Calculated properties

Compound & Space group & Case & measured & Method & Remark & Result \\
\hline
InAlAs2 & P-3m1 & - & - & PBEsol+D3(BJ) & - & computed band gap 0.0 eV \\
Pd3NiGe2Si2 & Pm & +1.5% uniaxial strain along [100] & - & MACE-MPA-0 (machine-learned potential) & - & volume 15 Å³/atom \\
Ti & P6/mmm & - & - & PBEsol & doubtful: the average over energy may be far from the value at the Fermi level itself, and can even change the other way & density of states within about 0.2 eV of the Fermi level 0.972 states/eV per atom \\
tetragonal Mn₂Sb & - & +3% strain applied along the [001] axis & - & PBE & doubtful & energy relative to the unstrained cell 4.203 meV/atom \\
2H-AlN & - & - & C44 118 GPa, Poisson's ratio 0.234 (polycrystal, ultrasonic), Knoop hardness 1200 kgf/mm² (wurtzite, 300 K), longitudinal speed of sound 10127 m/s (wurtzite), transverse speed of sound 6333 m/s (wurtzite), Debye temperature 950 K & PET-MAD-S 1.6 (machine-learned potential) & - & elastic constant C44 118.0 GPa; Poisson's ratio (Hill average) 0.231; Vickers hardness (empirical estimate) 19.14 GPa; longitudinal speed of sound in a polycrystal 10.52 km/s; transverse speed of sound in a polycrystal 6.226 km/s; elastic Debye temperature 940.4 K \\
InGa₂NAs₂ & P3m1, No. 156 & - & - & PBE & - & volume 21 Å³/atom \\
Sr₄RhNbO₈ & C2/m, No. 12 & - & - & PBEsol & - & volume 14 Å³/atom \\
B2 PdCu & Pm-3m, No. 221 & - & - & r2SCAN & doubtful & density of states within about 0.2 eV of the Fermi level 0.573 states/eV per atom \\
HfSnSe₄ & - & nanosheet & - & PBE & - & work function 5.9 eV \\
NbSi₃C₂Ge₂ & P3m1, No. 156 & - & - & rev-vdW-DF2 & - & density 4.925 g/cm³; mean distance to the nearest neighbour 2.149 Å; lattice constant a 3.062 Å; lattice constant c 28.78 Å; mean distance from the Nb site to its first shell of neighbours 2.847 Å \\
Li₅NaCl₆ & C2/m, No. 12 & - & - & LDA & - & formation energy -2.0 eV/atom \\
Ba₂ZrTiO₆ & Amm2, No. 38 & +1% strain applied along the [100] axis & - & PBE & - & volume 15 Å³/atom \\
NiSb2 & Pnnm & -1.6% biaxial strain in the (010) plane & - & r2SCAN+rVV10 & - & computed band gap 0.0 eV \\
TiVO₄ & P-42₁m, No. 113 & +1.5% (001) biaxial strain & - & PBEsol & - & lattice constant a 4.630 Å; lattice constant c 5.714 Å; density 4.415 g/cm³; mean distance to the nearest neighbour 1.898 Å; shortest distance from O to its first shell of neighbours 1.875 Å; longest distance from O to its first shell of neighbours 1.993 Å \\
Mn4SeTe3 & P-6m2 & - & - & AM05 & not the ground state; doubtful: it includes the strain energy of another functional's geometry & formation energy 0.0 eV/atom \\
MnBiAlTe₄ & - & nanosheet & - & RPBE & - & computed band gap 0.0 eV \\